DFT results

1. defect chalcopyrite CdGa2S4 (I-4): PET-OMAD-S (machine-learned potential) cell volume per atom 22 Å³ per atom; vs measured: volume 22.37 Å³/atom (diffraction)
2. tantalum niobium nitride (TaNbN) (P4/nmm): PET-OMat-S (machine-learned potential) C44 68.54 GPa, VRH Poisson's ratio 0.352, isotropic aggregate VP 5.473 km/s, polycrystalline transverse sound velocity 2.617 km/s, Debye temperature from elastic constants 369.2 K
3. gallium aluminum antimonide (Ga3AlSb4) (R3m): PET-OMAD-S (machine-learned potential) (remark: without LO-TO splitting) ω_max(Γ) 317 cm⁻¹
4. intermetallic Ru2Pt (P-3m1): PBEsol C13 159.2 GPa, C33 582.2 GPa, C44 143.0 GPa, polarization-averaged intraband plasma energy 8.061 eV, intraband plasma frequency ωp (E ∥ ab) 8.861 eV, ħω_p,c 6.157 eV
5. sodium lithium antimonide (NaLi5Sb2) (P3m1): PBEsol harmonic mean of the directional hole effective masses 0.423 mₑ, GH 20.83 GPa, modulus of elasticity (Hill average) 49.88 GPa, maximum zone-centre vibrational frequency of the computational cell 386.7 cm⁻¹, formation energy referenced to the P63/mmc phases of Na3Sb and Li3Sb 16.09 meV/atom, VRH Poisson's ratio 0.198
6. magnesium bismuth antimonide (Mg6BiSb3) (Cm): PBEsol polycrystalline transverse sound velocity 2.020 km/s, Debye temperature from elastic constants 226.5 K
7. AlB2N3 (I-4m2), +1.6% biaxial strain in the (001) plane, other dimensions held: MS2 harmonic mean of the directional hole effective masses 0.787 mₑ, strain-induced change in total energy 7.518 meV/atom, half-trace of the in-plane stress tensor (compression negative) 11.06 GPa
8. TiMoN (P3m1): PBEsol C13 158.6 GPa, C33 445.3 GPa, C44 105.4 GPa, polarization-averaged intraband plasma energy 4.900 eV, intraband plasma frequency ωp (E ∥ ab) 4.787 eV, ħω_p,c 5.119 eV
9. intermetallic AgNi (P-3m1): PET-OMat-S (machine-learned potential) ΔHf 0.2 eV/atom
10. NbCo2Al (P4/mmm): MACE-MPA-0 (machine-learned potential) bulk modulus B0 202 GPa
11. AlB2-type HfB2: PBEsol electronic density of states near the Fermi level (within about 0.2 eV) 0.099 states/eV per atom, polarization-averaged intraband plasma energy 4.732 eV, intraband plasma frequency ωp (E ∥ ab) 4.813 eV, ħω_p,c 4.566 eV, ⟨ρλ⟩ (orientational average) 21.63 10⁻¹⁶ Ω m², in-plane ρ0 × λ (⊥ c) 20.91 10⁻¹⁶ Ω m²
12. niobium vanadium silicide (NbVSi) (P3m1): SCAN cell volume per atom 16 Å³ per atom
13. La4Sb3P (Pm-3m): PBEsol GH 33.78 GPa, modulus of elasticity (Hill average) 85.68 GPa, maximum zone-centre vibrational frequency of the computational cell 153.9 cm⁻¹, formation energy referenced to the Fm-3m phases of LaP and LaSb 64.50 meV/atom, VRH Poisson's ratio 0.268, isotropic aggregate VP 4.151 km/s
14. scandium gallium nitride (Sc2GaN3) (I4/mmm): GW (G₀W₀@PBE) theoretical smallest direct gap 1.405 eV
15. HfTiGe2 (P4/mmm): LDA cell volume per atom 18 Å³ per atom
16. zircon-type LuVO4 (I41/amd), at 9 GPa: PBEsol GH 57.36 GPa, modulus of elasticity (Hill average) 156.4 GPa, C11 341.8 GPa, C12 89.18 GPa, C13 121.2 GPa
17. beta-cristobalite SiO2 (I-42d): LDA electron band mass 0.55 mₑ; vs measured: SiO2 (amorphous): electron mass 0.5 m_e (film, tunnelling effective mass, thermally grown thin oxide, Fowler-Nordheim tunnelling)
18. fluorite-type SrCl2 (Fm-3m), at 0.5 GPa: optB88-vdW cell volume per atom 28 Å³ per atom; vs measured: SrCl2 (Fm-3m) at ambient pressure: volume 28.23 Å³/atom (diffraction)
19. Zn2SeTe (P-4m2), at 6 GPa: PET-MAD-S 1.6 (machine-learned potential) cell volume per atom 23 Å³ per atom
20. AgInS2 (R-3m): r2SCAN theoretical smallest direct gap 0.343 eV; vs measured: AgInS2 (chalcopyrite, I-42d): band gap 1.9 eV
21. intermetallic MoPt (Pmma), +2.25% biaxial strain in the (010) plane, other dimensions held: PBEsol nearest-neighbor distance averaged over all atoms 2.719 Å, shortest Pt nearest-neighbour distance 2.719 Å, longest Pt–neighbour distance in the first coordination sphere 2.857 Å
22. Cd2STe (P-4m2): PBE+U theoretical smallest direct gap 0.446 eV
23. intermetallic NbAl2Ir (P4/mmm): PBEsol density 9.360 g/cc, nearest-neighbor distance averaged over all atoms 2.754 Å, cell parameter a 3.968 Å, cell length c 3.820 Å, average of the 12 shortest interatomic distances from the Al site 2.771 Å
24. intermetallic Pt2Cu (P-3m1): rVV10 ΔHf -0.1 eV/atom
25. vanadium tantalum niobium carbide (VTaNb2C4) (I-4m2): r2SCAN (remark: without LO-TO splitting) ω_max(Γ) 673 cm⁻¹
26. rock-salt TaC (Fm-3m): LDA+SOC electronic density of states near the Fermi level (within about 0.2 eV) 0.319 states/eV per atom, mean Fermi speed 9.342 10⁵ m/s
27. magnesium cadmium telluride (MgCd2Te3) (P3m1): LDA ΔHf -0.5 eV/atom
28. AlIrAgCu (P3m1): PBEsol bulk modulus B0 171 GPa
29. GaScIn2N4 (R3m): PET-OMat-S+D3(BJ) (machine-learned potential) directionally averaged lattice thermal conductivity κL at 300 K 4.067 W/m-K, κph(300 K) perpendicular to the c axis 4.615 W/m-K, isotopically pure lattice thermal conductivity κ_pure at 300 K, averaged over x, y and z 4.073 W/m-K
30. rhombohedral Al4C3 (R-3m): HSE06 theoretical electronic band gap 2.2 eV; vs measured: band gap 3.0 eV (approximate value)
31. ferroelectric LiNbO3 (R3c): PBEsol Debye temperature from elastic constants 572.8 K; vs measured: Debye temperature 503 K (diffraction, niobium-rich crystal, X-ray Debye-Waller factor)
32. ZrHf2C3 (Immm): PET-OMAD-S (machine-learned potential) bulk modulus B0 224 GPa